Simulation summary

| Compound | Space group | System | Theory | Remark | Result | measured |
|---|---|---|---|---|---|---|
| hexagonal CdS | - | - | SevenNet-l3i5 (machine-learned potential) | without LO-TO splitting | highest phonon wavenumber at q = 0 (without LO–TO splitting) 273 cm⁻¹ | CdS (F-43m): highest zone-centre phonon 246 cm⁻¹ (film, 4.1 nm, 100 K, in situ resonant Raman) |
| CdSnF4 | R-3m | - | LDA | - | K0 103 GPa | - |
| MoReS2Se2 | P-6m2 | - | PBE | - | DOS within ~0.2 eV of EF 0.430 states/eV per atom; spin polarization ratio near the Fermi energy 18.41 %; maximum spin magnetic moment on a single atom 0.453 μB | - |
| Ni3Cu3Sn2 | Pmm2 | at 4 GPa | PBE | - | DOS within ~0.2 eV of EF 0.519 states/eV per atom | - |
| Ca2BiTaO6 | I4/m | - | SevenNet-0 (machine-learned potential) | without LO-TO splitting | highest phonon wavenumber at q = 0 (without LO–TO splitting) 788 cm⁻¹ | - |
| tetragonal Ruddlesden–Popper La4Ni3O10 | - | -1.6% biaxial strain in the (001) plane | PBEsol | - | out-of-plane strain normal to (001) 1.436 % | - |
| MgZnO2 | P3m1 | -4.5% biaxial strain in the (0001) plane | HSE06@PBE | - | calculated bandgap energy 3.59 eV | Mg0.5Zn0.5O (alloy): band gap 4.5 eV (film, metastable solid solution) |
| KNaPt4Se3S3 | Cm | +1.6% biaxial strain in the (001) plane | HSE06@PBE | - | calculated minimum direct band gap 1.627 eV | - |
| Cu6AuSn | P4/mmm | - | RPBE | - | calculated bandgap energy 0.00 eV | - |
| cubic BaSnO3 | - | +1% uniaxial strain along [001] | GW (G0W0 from PBE) | - | calculated minimum direct band gap 2.386 eV | unstrained BaSnO3 (cubic perovskite, Pm-3m): smallest direct gap 3.1 eV (single crystal, optical transmission) |
| TiWN | P3m1 | +1.5% uniaxial strain along [0001] | PBE | - | unit-cell parameter a 2.993 Å; unit cell dimension c 4.777 Å; calculated density 11.01 g/cm3; mean nearest-neighbour distance 2.100 Å; shortest Ti–neighbor distance in the first coordination shell 2.081 Å; maximum distance from Ti to its first-shell neighbors 2.081 Å | - |
| zinc-blende CdTe | - | +0.5% uniaxial strain along [001] | r2SCAN | - | calculated density 5.646 g/cm3; mean nearest-neighbour distance 2.841 Å; shortest Cd–neighbor distance in the first coordination shell 2.841 Å; maximum distance from Cd to its first-shell neighbors 2.841 Å; average lateral strain -0.198 % | unstrained CdTe (F-43m): density 5.854 g/cm³ (given as specific gravity) |